First-principles data

MnLaGe₂ (No. 141); PBE; largest spin moment on one atom: 3.290 μB
vacancy-ordered double perovskite cesium hexachlorotellurate, ε_biax = +1% in the (001) plane; PBEsol; volume: 32.0 Å³ per atom [measured: unstrained Cs2TeCl6 (Fm-3m): volume 31.65 Å³/atom (diffraction)]